Calculated properties

According to LDA+U, Mn2TiSnO6 (space group R3) has an atomic volume of 11 A^3/atom.
According to DFT-r2SCAN, Au2Pb (space group Fd-3m) (-1.6% biaxial strain in the (001) plane) (remark: doubtful: the k-mesh, or the interpolation on it, may be too coarse) has an atomic volume of 21 A^3/atom. Experiment gives unstrained Au2Pb (Fd-3m) a volume of 20.75 Å³/atom (diffraction).